First-principles data

Task: estimate the PBE result for an atomically thin sheet of Sb2Se3.
Answer: electron affinity χ 4.4 eV

Task: estimate the HSE06@PBE result for a neutral S_i center in ordered GaSe0.5S0.5 [P-3m1] (cell size N_atoms = 32).
Answer: calculated largest energy gap near the Fermi level 1.769 eV and calculated energy gap between occupied and unoccupied states 1.769 eV

Q: What does r2SCAN give for Pb substituting for Sb in a sheet of ScSbSeTe2 (1 in 7)?
A: The cell parameter a is 4.129 Å, the thickness between the outermost atoms is 7.136 Å, the average distance from the dopant site to its 3 nearest neighbors is 3.019 Å and the relative change in area per atom is -0.817 %.

Task: estimate the PBE result for the (100) surface plane of orthorhombic RuTe2 (13.4 Å thick film).
Answer: electron work function 4.5 eV

Task: estimate the r2SCAN+SOC result for Al8Zr2CaSr [Cm].
Answer: mean density of states in a window of roughly ±0.4 eV centred on E_F 0.440 states/eV per atom

Q: What does revPBE give for the (110) surface plane of VTiSi4 [F222] (4.1 Å thick film)?
A: The electron work function is 3.8 eV.

Task: estimate the r2SCAN result for trigonal Te [P3121].
Answer: calculated energy gap 0.3 eV
Experimentally, Te (P3121) has a band gap of 0.33 eV.

Task: estimate the r2SCAN result for an Ag_Cd center in Cd2SrPAs [P4mm] (12.5% Ag-doped).
Answer: calculated largest energy gap near the Fermi level 1.054 eV and calculated energy gap between occupied and unoccupied states 0.000 eV

Q: What does r2SCAN+rVV10 give for the (001) surface of Pt2Mo-type VNi2 [Immm] (3.8 Å film) (remark: doubtful: it includes the strain energy of another functional's geometry)?
A: The γ_surf is 3.3 J m⁻².

Task: estimate the PBE result for FeCr3Co2O8 [R-3m] (remark: not the ground state).
Answer: density 5.257 g/cm^3, mean distance to the closest neighbouring atom 1.972 Å, cell parameter a 5.929 Å, c-axis lattice parameter 14.24 Å, average bond length from Fe to its 6 closest atoms 1.967 Å and average bond length from Cr to its 6 closest atoms 2.003 Å

Task: estimate the r2SCAN result for a neutral Pd_Pt center (site 2 of 2) in NiPd2PtSi4 [Pm] (cell size N_atoms = 32).
Answer: mean density of states in a window of roughly ±0.4 eV centred on E_F 0.263 states/eV per atom

Task: estimate the HSEsol result for a slab model of the (110) surface of ZnS (~10 Å thick).
Answer: calculated energy gap 3.6 eV

Task: estimate the PET-OMat-S+D3(BJ) (machine-learned potential) result for Al2AsSb [R3m].
Answer: arithmetic mean of the Voigt and Reuss shear moduli 31.23 GPa, isotropic Young's modulus in the Voigt–Reuss–Hill (VRH) scheme 80.03 GPa, elastic tensor component C11 106.8 GPa, elastic tensor component C12 38.60 GPa, elastic tensor component C13 34.60 GPa and elastic tensor component C33 119.9 GPa

Q: What does rev-vdW-DF2 give for the (100) surface plane of Ni2LuB2C [I4/mmm] (6.9 Å thick film)?
A: The calculated energy gap is 0.0 eV.
Measurements on bulk Ni2LuB2C (I4/mmm) find a band gap of 0 eV (a metal, no gap).

Q: What does revPBE give for InGaAsSb [R3m] (remark: doubtful: it includes the strain energy of another functional's geometry)?
A: The ΔH_f is -0.2 eV per atom.

Q: What does PET-OMAD-S (machine-learned potential) give for a Ta_Nb center in NbWSe2Te2 [P3m1] (sublattice concentration 1/4) (remark: doubtful: it includes the strain energy of another functional's geometry)?
A: The substitutional energy is 0.2 eV.

Task: estimate the MACE-MPA-0 (machine-learned potential) result for ordered Ge0.125Si0.875 [Pm].
Answer: volume per atom 21 Å^3/atom

Q: What does LDA (VWN) give for the (100) surface plane of InHg2 [I4/mmm] (9.2 Å thick film)?
A: The mean density of states in a window of roughly ±0.2 eV centred on E_F is 0.357 states/eV per atom.

Task: estimate the rev-vdW-DF2 result for GeBi2Se2Te2 [R3m].
Answer: volume per atom 30 Å^3/atom

Task: estimate the LDA result for a neutral Hf_i center in ordered Hf0.5Zr0.5S2 [P-3m1] (24-atom supercell, referenced to the pure elements) (remark: doubtful: it includes the strain energy of another functional's geometry).
Answer: formation enthalpy -2.4 eV

Q: What does PBE give for a Sn_As center in AuSrAs [Cmcm] (+3% biaxial strain in the (10-10) plane (indexed on the ordered cell), 1 in 8)?
A: The cell parameter a is 4.660 Å, the lattice constant b is 7.730 Å, the c-axis lattice parameter is 8.864 Å, the average distance from the dopant site to its 3 nearest neighbors is 2.703 Å and the ΔV_atom/V_atom is 0.312 %.

Task: estimate the PBEsol result for a Zn_Bi center (4-fold site) in a sheet of Bi2OS2 (sublattice concentration 1/8).
Answer: cell parameter a 3.876 Å, thickness between the outermost atoms 11.39 Å, average distance from the dopant site to its 4 nearest neighbors 2.075 Å and relative change in area per atom -1.996 %

Q: What does SevenNet-l3i5 (machine-learned potential) give for a neutral V_N center (next to 3 Ge) in ordered Ge2.5Si0.5N4 [I-4] (28-atom supercell, referenced to the pure elements)?
A: The formation enthalpy is 1.6 eV.

Q: What does RPBE give for a sheet of BiSbTa2Se8 (remark: doubtful: it includes the strain energy of another functional's geometry)?
A: The mixing enthalpy ΔH_mix with respect to SbTaSe4 and BiTaSe4 in the same 2D structure is 0.515 meV per atom.

Q: What does PBE give for the (111) surface plane of fluorite-type CoSi2 (15.3 Å thick film) (remark: doubtful: it includes the strain energy of another functional's geometry)?
A: The γ_surf is 1.5 J m⁻².

Q: What does r2SCAN+D3(BJ)-ATM give for a sheet of H2ZnO2 [P-3m1] (1 layer)?
A: The electron affinity χ is 1.1 eV.

Q: What does PBE+rVV10L give for the (001) surface plane of FeSi-type CoGe (7.0 Å thick film) (remark: doubtful: it includes the strain energy of another functional's geometry)?
A: The γ_surf is 1.6 J m⁻².

Q: What does PET-MAD-S 1.6 (machine-learned potential) give for a Se_Te center (3-fold site) in SnSb2S2Te2 [R3m] (sublattice concentration 1/8) (remark: doubtful: it includes the strain energy of another functional's geometry)?
A: The substitutional energy is -0.1 eV.

Q: What does PBE0@PBE give for the (110) surface plane of zinc blende GaP [F-43m] (7.8 Å thick film)?
A: The IP is 6.2 eV.
When the (110) surface of GaP (F-43m) is measured, the ionisation energy is 6.01 eV ((110) face).

Q: What does HSE06 give for a Bi_Zn center in Zn2MgTe3 [Imm2] (sublattice concentration 1/10) (remark: doubtful)?
A: The calculated largest energy gap near the Fermi level is 1.221 eV.

Q: What does r2SCAN+D3(BJ)-ATM+SOC give for an atomically thin sheet of TaSe2 [P63/mmc] (3-layer stack)?
A: The DOS(E_F) is 0.755 states/eV per atom.

Q: What does HSE06@PBE give for the (11-20) surface plane of MgCd2S3 [P3m1] (8.2 Å thick film)?
A: The calculated direct gap E_g,dir is 3.101 eV.